When CaAuInGa in C2/m (at 1.5 GPa) is calculated with PET-OMat-S (machine-learned potential) (remark: without LO-TO splitting), the highest Γ-point phonon frequency is 193 cm⁻¹. When CdSnTeO6 in P312 is calculated with PBEsol (remark: without LO-TO splitting), the highest Γ-point phonon frequency is 655 cm⁻¹. We ran r²SCAN on ordered In0.4Al0.6P in I-4m2 and found that its enthalpy of formation is -0.58 eV per atom. We ran HSE06+D3(BJ) on ordered Ti2Sn0.5Ge0.5AsTe2 in I-42m and found that its atomic volume is 18.9 Å3/atom. When NbIrSn in F-43m (+1.6% biaxial strain in the (001) plane) is calculated with MACE-MPA-0 (machine-learned potential), the ΔE vs. the undeformed cell is 6.942 meV atom⁻¹ and the ⟨σ∥⟩ (tension positive) is 3.386 GPa. We ran PBEsol+DMFT on Fe2Pd3Ag in P4/mmm and found that its calculated electronic band gap is 0.00 eV. We ran PBEsol on K2LaYTe4 in P2/m and found that its bulk modulus B0 is 28 GPa. We ran r²SCAN on ZnAlBO4 in I-4 and found that its lowest zone-center optical phonon frequency (negative if imaginary) is 184.2 cm⁻¹, its mean electronic dielectric constant ε∞ is 2.970, its direction-averaged n(0) is 1.723 and its optical birefringence (extraordinary minus ordinary) is -0.005. We ran PET-OMat-S (machine-learned potential) on Ba2CuAu in R3m and found that its bulk modulus B0 is 10 GPa. We ran rVV10 on AuTeH in P-1 and found that its DOS within ~0.2 eV of EF is 0.128 states/eV per atom, its isotropic shear modulus μ (Hill approximation) is 7.53 GPa, its aggregate Young's modulus Y (VRH) is 20.15 GPa, its polycrystalline Poisson's ratio ν (Hill average) is 0.338, its polycrystalline P-wave velocity is 2.066 km s⁻¹ and its polycrystalline shear wave velocity is 1.023 km s⁻¹. When Sr2HgF6 in Immm is calculated with r²SCAN, the maximum phonon frequency at Γ (simulation cell) is 350.4 cm⁻¹. We ran r²SCAN on AgBSSe in I212121 and found that its mean electronic dielectric constant ε∞ is 7.663 and its direction-averaged n(0) is 2.768. We ran MACE-MPA-0 (machine-learned potential) on Nb3Co in Pm-3n (remark: without LO-TO splitting) and found that its highest Γ-point phonon frequency is 288 cm⁻¹. When HfNbZnIn in P4mm is calculated with RPA@r2SCAN, the enthalpy of formation is -0.10 eV per atom. When Fe2Ta2Te5Se in Pm is calculated with rev-vdW-DF2, the DOS within ~0.4 eV of EF is 0.655 states/eV per atom, the spin polarization around the Fermi energy is -11.52 % and the maximum local spin moment is 2.138 Bohr magnetons. We ran PBEsol on BaCa2Sb2 in P-3m1 and found that its bulk modulus B0 is 32 GPa. When NiAu5 in Cmmm is calculated with SevenNet-l3i5 (machine-learned potential), the lowest zone-center optical phonon frequency (negative if imaginary) is 49.23 cm⁻¹. When Pb2CrO4 in I4/mmm is calculated with SevenNet-l3i5 (machine-learned potential), the atomic volume is 14.0 Å3/atom. We ran LDA on BaSrAlTaO6 in F-43m and found that its atomic volume is 11.9 Å3/atom. We ran LDA on As2S2Se in R-3m and found that its isotropic shear modulus μ (Hill approximation) is 33.86 GPa, its aggregate Young's modulus Y (VRH) is 82.31 GPa, its elastic stiffness coefficient c11 is 133.0 GPa, its elastic stiffness coefficient c12 is 37.24 GPa and its elastic stiffness coefficient c13 is 25.94 GPa. We ran MACE-MPA-0 (machine-learned potential) on Ta3Ni in P4/mmm and found that its enthalpy of formation is -0.04 eV per atom. We ran WC on Ba2YTaO6 in C2/m (on the lattice of Ba2LaTaO6) and found that its calculated electronic band gap is 3.24 eV. Experimentally, unstrained Ba2YTaO6 (Fm-3m) has a band gap of 4.6 eV (powder, diffuse reflectance). When ScWO4 in Cmmm is calculated with r²SCAN, the bulk modulus B0 is 221 GPa. When YInSc2Te2 in P4mm (+0.8% biaxial strain in the (001) plane) is calculated with r2SCAN+rVV10, the DOS within ~0.2 eV of EF is 0.900 states/eV per atom. When ScWN3 in R3c is calculated with PBEsol, the lowest zone-center optical phonon frequency (negative if imaginary) is 165.4 cm⁻¹, the mean electronic dielectric constant ε∞ is 13.80 and the direction-averaged n(0) is 3.714. When CuNb2S6 in P-1 is calculated with optPBE-vdW, the DOS within ~0.4 eV of EF is 0.328 states/eV per atom. We ran HSE06 on Au2InBS4 in I-4 and found that its calculated electronic band gap is 1.04 eV. We ran B1WC on pyrite-type MgTe2 and found that its calculated electronic band gap is 1.95 eV. We ran PBEsol+SOC on Zr2VFe3 in R-3m (remark: doubtful: the result may owe much to the strain of another method's geometry) and found that its maximum local spin moment is 1.554 Bohr magnetons. When Cs2CdSeS in Ima2 is calculated with HSE06, the atomic volume is 37.4 Å3/atom. We ran PET-OMat-S (machine-learned potential) on YRh2PtB in P4/mmm (remark: without LO-TO splitting) and found that its highest Γ-point phonon frequency is 568 cm⁻¹. We ran r²SCAN on CoW in Pm-3m (remark: not the ground state) and found that its total magnetic moment per atom is 1.18 μ_B/atom.